Computed values

## KZn4AsO3 (P-6m2)
PBE results
volume: 17.1 Å^3/atom

## HfSiO4 (No. 3)
SevenNet-0 (machine-learned potential) results
volume: 16.1 Å^3/atom
observed: HfSiO4 (I41/amd): volume = 10.73 Å³/atom (diffraction)

## BaCdPF (No. 129)
MACE-MPA-0 (machine-learned potential) results
volume: 23.3 Å^3/atom

## Li4SbVO6 (No. 5)
PET-OMat-S (machine-learned potential) results
volume: 9.7 Å^3/atom

## AlIn3C2O2 (No. 156)
PBEsol results
volume: 15.2 Å^3/atom

## Cd2ZnTe3 (No. 156)
PBE results
volume: 34.0 Å^3/atom

## GeAsSe (No. 52)
PET-OMat-S+D3(BJ) (machine-learned potential) results
volume: 25.3 Å^3/atom
observed: volume = 24.94 Å³/atom (diffraction)

## MgCdZn2O4 (No. 156)
PBE results
volume: 13.3 Å^3/atom

## WMoSeTe3 (P3m1)
r²SCAN+rVV10 results
volume: 24.4 Å^3/atom

## gupeiite (Fe3Si)
PBE results
volume: 11.0 Å^3/atom
observed: volume = 11.24 Å³/atom (diffraction)

## Cu5PdP2As2 (No. 42)
PBE results
volume: 17.3 Å^3/atom

## ordered In0.5Al0.5N (No. 160)
PBEsol results
volume: 12.9 Å^3/atom

## MoCoSi (No. 216)
MACE-MPA-0 (machine-learned potential) results
volume: 14.3 Å^3/atom

## WSn2 (P6222)
PBE results
volume: 19.9 Å^3/atom

## YScGaN3 (Imm2)
PBEsol results
volume: 11.8 Å^3/atom

## BeSnAs2 (R3m)
MACE-MPA-0+D3(BJ) (machine-learned potential) results
volume: 22.1 Å^3/atom

## GaAlO3 (No. 155)
PBEsol results
volume: 9.1 Å^3/atom

## rock-salt AlAs
r²SCAN+D3(BJ) results
volume: 18.0 Å^3/atom
observed: AlAs (F-43m): volume = 22.67 Å³/atom (diffraction)

## Sr2ScVO6 (I4/m)
PBEsol results
volume: 12.1 Å^3/atom

## CdHgZn3S5 (No. 160)
PET-OMat-S (machine-learned potential) results
volume: 22.6 Å^3/atom

## Te (No. 221)
LDA results
volume: 30.4 Å^3/atom
observed: Te (P3121): volume = 33.99 Å³/atom (diffraction)

## B2 GdZn
PBEsol results
volume: 22.1 Å^3/atom
observed: volume = 23.68 Å³/atom (diffraction)

## Be (No. 63)
PBE results
volume: 7.9 Å^3/atom
observed: Be (P63/mmc): volume = 8.11 Å³/atom (diffraction)

## MgY2Ge2 (P4/mbm)
PBEsol results
volume: 21.7 Å^3/atom